Simulation summary

| crystal | space group | case | method | result | experiment |
|---|---|---|---|---|---|
| SnGeO4 | Cmmm | 7.5 GPa | HSE06@PBE | theoretical bandgap energy 3.2 eV | - |
| La2CuAl | P4/mmm | -1.5% uniaxial strain along [001] | DFT (PBE) | atomic volume 26 A^3/atom | - |
| SbGa4As5 | Cm | - | DFT (PBE) | Sb-site bond length averaged over the 4 nearest neighbours 2.924 angstrom | - |
| MoN | P63/mmc | -0.8% biaxial strain in the (0001) plane | DFT (PBEsol) | lattice parameter a 2.810 angstrom; lattice constant c 11.35 angstrom; mass density 9.414 g/cm^3; average nearest-neighbor distance ⟨dNN⟩ 2.140 angstrom; smallest first-neighbour distance of nitrogen 2.125 angstrom; longest center-to-vertex distance in the N coordination polyhedron 2.185 angstrom | unstrained MoN (phase not stated): density 9180 kg/m³ |
| TaNbO5 (tantalum niobium oxide) | I4mm | 6 GPa | PET-OMat-S (machine-learned potential) | atomic volume 19 A^3/atom | - |
| SiGe7 | Amm2 | uniaxial strain ε = +2% along [010] | Tersoff (force field) | atomic volume 23 A^3/atom | - |
| hexagonal Ge2Sb2Te5 | - | under uniaxial strain of +1% in the [1-100] direction, other dimensions fixed | PBE0@PBE | theoretical bandgap energy 1.0 eV | unstrained Ge2Sb2Te5 (hexagonal, P-3m1): optical gap 0.5 eV |
| Si5Ge3 | P-43m | +2.4% (111) biaxial strain, out-of-plane dimension fixed | DFT (PBE) | theoretical lowest direct bandgap 0.471 eV | - |
| TaSnTe4 (tantalum tin telluride) | P3m1 | - | DFT-LDA | electronic DOS in a window of about ±0.2 eV centered on the Fermi energy 0.798 states/eV per atom | - |
| NaAgCl2 | P4/mmm | +2.4% biaxial strain in the (110) plane, other dimensions held | SevenNet-l3i5 (machine-learned potential) | E_strained − E_unstrained 5.333 meV/atom; average in-plane stress (tensile positive) 1.466 GPa | - |
| FePtNi4 intermetallic | P3m1 | +1% (0001) biaxial strain, out-of-plane dimension fixed | DFT (PBE) | electronic DOS in a window of about ±0.2 eV centered on the Fermi energy 1.426 states/eV per atom; spin polarisation near the Fermi level -74.10 %; highest spin magnetic moment among all atomic sites 2.607 μ_B | - |
| AuPd2 intermetallic | P-3m1 | - | DFT (PBEsol) | softest optical mode frequency at q = 0 (negative if unstable) 69.82 cm⁻¹ | - |
| MoP | P63/mmc | started as NiAs type | DFT (PBEsol) | atomic volume 14 A^3/atom | MoP (P-6m2): volume 14.35 Å³/atom (diffraction) |
| Pb2OF5 | C2/m | - | HSE06 hybrid DFT | theoretical bandgap energy 1.8 eV | - |
| ScInO3 (scandium indium oxide) | P6_3/mmc | - | r2SCAN meta-GGA | hole conductivity effective mass (directional harmonic mean) 1.401 m0 | - |
| MnAl intermetallic | Pm-3m | - | PBE+SOC | electronic DOS in a window of about ±0.2 eV centered on the Fermi energy 1.002 states/eV per atom; Fermi-surface average of vF 2.586 10⁵ m/s; highest spin magnetic moment among all atomic sites 1.814 μ_B | MnAl (τ, P4/mmm): ordered moment 1.94 μB (for Mn) |
| InAg7O4 | C2/m | +0.75% biaxial strain in the (001) plane | DFT (PBEsol) | lattice parameter a 7.326 angstrom; cell parameter along the b axis 6.301 angstrom; lattice constant c 9.470 angstrom; mass density 7.305 g/cm^3; average nearest-neighbor distance ⟨dNN⟩ 2.080 angstrom; smallest first-neighbour distance of oxygen 2.056 angstrom | - |
| TiO2-II | Pbcn | (100)-plane biaxial strain: -1% | DFT-LDA | longest center-to-vertex distance in the O coordination polyhedron 2.052 angstrom; lattice strain Δd/d0 of the (100) planes 1.145 % | - |
| YMnS3 | P63/mmc | - | DFT (PBE) | atomic volume 22 A^3/atom | - |
| Co2PtNiGe8 | C2/m | - | r2SCAN meta-GGA | atomic volume 16 A^3/atom | - |
| GaAlNAs | P3m1 | (0001)-plane biaxial strain: -1% | r2SCAN meta-GGA | lattice parameter a 3.547 angstrom; lattice constant c 5.977 angstrom; mass density 4.734 g/cm^3; average nearest-neighbor distance ⟨dNN⟩ 2.052 angstrom; smallest first-neighbour distance of nitrogen 1.876 angstrom; longest center-to-vertex distance in the N coordination polyhedron 1.876 angstrom | - |
| K4Cl3Br | R-3m | - | DFT (PBEsol) | single-crystal elastic constant C13 13.53 GPa; single-crystal elastic constant C33 25.69 GPa; single-crystal elastic constant C44 13.85 GPa | - |
| Sn3Si7 (tin silicide) | I-4m2 | uniaxial strain ε = -0.75% along [001] | DFT (PBEsol) | electronic DOS in a window of about ±0.2 eV centered on the Fermi energy 0.146 states/eV per atom; E_strained − E_unstrained 0.350 meV/atom; uniaxial tensile stress (negative in compression) -0.617 GPa | - |
| Hf2Ge (hafnium germanide) | I4/mcm | - | r2SCAN meta-GGA | atomic volume 19 A^3/atom | - |
| V2RuCoSi2 (vanadium ruthenium cobalt silicide) | R-3m | -1.5% (0001) biaxial strain, out-of-plane dimension fixed | SevenNet-0 (machine-learned potential) | E_strained − E_unstrained 7.050 meV/atom; average in-plane stress (tensile positive) -5.216 GPa | - |
| Li2BiAsSnS6 | P3 | - | DFT-LDA | ΔEf -0.6 eV per atom | - |
| Ag2Se | P212121 | +1.5% biaxial strain in the (001) plane | DFT (PBEsol) | atomic volume 19 A^3/atom | unstrained Ag2Se (P212121): volume 19.86 Å³/atom (290 K, diffraction) |
| La2Co3Cu3 intermetallic | Pmmm | (001)-plane biaxial strain: -1.2% | PET-OMat-S (machine-learned potential) | E_strained − E_unstrained 1.948 meV/atom; average in-plane stress (tensile positive) -1.662 GPa | - |
| WN (tungsten nitride) | P6_3mc | (0001)-plane biaxial strain: +1.5% | DFT (PBEsol) | lattice parameter a 2.930 angstrom; lattice constant c 6.343 angstrom; mass density 13.93 g/cm^3; average nearest-neighbor distance ⟨dNN⟩ 1.982 angstrom; smallest first-neighbour distance of nitrogen 1.982 angstrom; longest center-to-vertex distance in the N coordination polyhedron 2.068 angstrom | unstrained WN (hexagonal, P-6m2): density 15940 kg/m³ |
| Sb2Sn2O7 | Fd-3m | - | r2SCAN meta-GGA | ΔEf -1.5 eV per atom | - |
| Fe5Ni intermetallic | Cmmm | - | DFT (PBE) | electronic DOS in a window of about ±0.2 eV centered on the Fermi energy 1.032 states/eV per atom; spin polarisation near the Fermi level 14.00 %; highest spin magnetic moment among all atomic sites 2.352 μ_B | - |
| Ge9Si | I-4m2 | +2.4% (001) biaxial strain, out-of-plane dimension fixed | GFN1-xTB (tight binding) | E_strained − E_unstrained 12.71 meV/atom; average in-plane stress (tensile positive) 3.287 GPa | - |